Calculated properties

Q: What does HSE06 hybrid DFT give for tetragonal perovskite lead titanate?
A: The calculated energy band gap is 2.74 eV.

Task: estimate the PBE+U result for CsNa3Mn2F12 (P-4m2, no. 115).
Answer: unit-cell parameter a 5.871 angstrom and cell parameter along the c axis 8.151 angstrom

Q: What does PBE+U give for V6PbO15 (Cm, no. 8)?
A: The magnetization M is 0.09 μB/atom.

Q: What does DFT (PBEsol) give for YAlO3 (I4/mcm)?
A: The cell volume per atom is 10.1 Å³ per atom.
As measured, YAlO3 (P63/mmc) has a volume of 12.34 Å³/atom (diffraction).